SrZnP [C2/m], on the lattice of CaZnP by HSE06 (remark: without LO-TO splitting) => ω_max(Γ) 314 1/cm
TiIn [P4/mmm] by r2SCAN (remark: without LO-TO splitting) => ω_max(Γ) 238 1/cm
Sr3Al2As4 [C2/c] by r²SCAN+D3(BJ) (remark: without LO-TO splitting) => ω_max(Γ) 353 1/cm
TiFeCoGa intermetallic [F-43m] by r2SCAN (remark: without LO-TO splitting) => ω_max(Γ) 291 1/cm
ScNbAs [P4/nmm] by PBEsol (remark: without LO-TO splitting) => ω_max(Γ) 285 1/cm
β-lead(IV) oxide [P4₂/mnm], (100) plane strained biaxially by +2.4% by PBEsol (remark: without LO-TO splitting) => ω_max(Γ) 600 1/cm [observed: unstrained PbO2 (P42/mnm): highest zone-centre phonon 653 cm⁻¹ (Raman)]
ordered Hf₀.₅Ti₀.₅Se₂ [C2/m] by r²SCAN+rVV10 (remark: without LO-TO splitting) => ω_max(Γ) 271 1/cm
Mn₄Pd₃Cu intermetallic [P4/mmm] by PET-OMat-S (machine-learned potential) (remark: not the ground state; without LO-TO splitting) => ω_max(Γ) 217 1/cm
Hf₂AlSi₂ (hafnium aluminum silicide) [Immm], (010) plane strained biaxially by +0.8% by PET-MAD-S 1.6 (machine-learned potential) (remark: without LO-TO splitting) => ω_max(Γ) 452 1/cm
Al2AuZn3 [R-3m] by MACE-MPA-0 (machine-learned potential) (remark: without LO-TO splitting) => ω_max(Γ) 293 1/cm
ordered AlP₀.₄As₀.₆ [Imm2] by r2SCAN (remark: without LO-TO splitting) => ω_max(Γ) 437 1/cm
ordered Cd₀.₈Mg₀.₂S₀.₈Se₀.₂ [R3m], (11-20) plane strained biaxially by +2.4% by PBEsol (remark: without LO-TO splitting) => ω_max(Γ) 346 1/cm
Sc₂HfIr₂ intermetallic [P-3m1], +1.5% uniaxial deformation along [11-20] by PBEsol (remark: without LO-TO splitting) => ω_max(Γ) 257 1/cm
ordered Hg₀.₇₅Zn₀.₂₅Te [Amm2], pressurized to 4 GPa by r2SCAN (remark: without LO-TO splitting) => ω_max(Γ) 186 1/cm
MnAlSn intermetallic [I4mm] by PBEsol (remark: without LO-TO splitting) => ω_max(Γ) 368 1/cm
Mg₂CdHg₄S₇ (magnesium cadmium mercury sulfide) [R3m], +1.5% equibiaxial strain in (0001), other strain components zero by r2SCAN (remark: without LO-TO splitting) => ω_max(Γ) 368 1/cm
TiCrRu₅Ir intermetallic [Amm2], pressurized to 16 GPa by HSE06 (remark: without LO-TO splitting) => ω_max(Γ) 269 1/cm
LaFeIrSi₂ (lanthanum iron iridium silicide) [I-4m2] by r2SCAN (remark: without LO-TO splitting) => ω_max(Γ) 417 1/cm
SnGe [Pmna], +2% uniaxial strain along [010] by HSEsol (remark: without LO-TO splitting) => ω_max(Γ) 275 1/cm
K₂AuF (potassium gold fluoride) [R-3m] by vdW-DF2 (remark: without LO-TO splitting) => ω_max(Γ) 178 1/cm
Ti4PtLi [P4/mmm], -2.4% biaxial strain in the (110) plane by PBEsol (remark: without LO-TO splitting) => ω_max(Γ) 417 1/cm
AgCd2InS4 [I-42m], -4.5% biaxial strain in the (001) plane by LDA (remark: without LO-TO splitting) => ω_max(Γ) 330 1/cm
V₃W₂Al intermetallic [P4/mmm] by PET-OMat-S (machine-learned potential) (remark: without LO-TO splitting) => ω_max(Γ) 333 1/cm
In₇P₂As₃Sb₂ [R3m], -2.25% uniaxial deformation along [1-100] by r2SCAN (remark: without LO-TO splitting) => ω_max(Γ) 316 1/cm